Compound; Space group; System; Method; Volume [Å³/atom]; expt.
LiTi2VS4; P-3m1; -; r²SCAN; 15.8; -
orthorhombic ZrMnFe; No. 38; -; r²SCAN; 15.6; -
monoclinic Bi2InTe3; No. 10; -; r²SCAN+rVV10; 33.4; -
rhombohedral YWN3; No. 161; -; r²SCAN; 12.2; -
monoclinic ZnAl2B2ON4; No. 4; -; r²SCAN; 9.8; -
tetragonal Ag(BF4)F; No. 85; -; r²SCAN; 12.6; volume = 12.86 Å³/atom (diffraction)
triclinic Sr2LaTaO6; No. 2; -; r²SCAN; 15.0; -
monoclinic SrB2TeO6; No. 14; NM calculation; r²SCAN; 13.2; -
orthorhombic Ti2Ni4P3; No. 62; -; r²SCAN+rVV10; 11.9; -
triclinic BaIn2ZrSe6; No. 2; -; r²SCAN; 30.9; -
ScIn3S6; C2/c; -; r²SCAN+rVV10; 23.3; -
tetragonal TiMoSi2; No. 127; -; r²SCAN; 14.4; -
rhombohedral CaPb(BO3)2; No. 148; -; r²SCAN; 11.7; -
triclinic LaMg2AsS5; No. 2; -; r²SCAN+rVV10; 21.2; -
Au2VSb; I4/mcm; -; r²SCAN+rVV10; 19.2; -
monoclinic Ba2SrPb2Sn4; No. 12; -; r²SCAN+rVV10; 35.0; -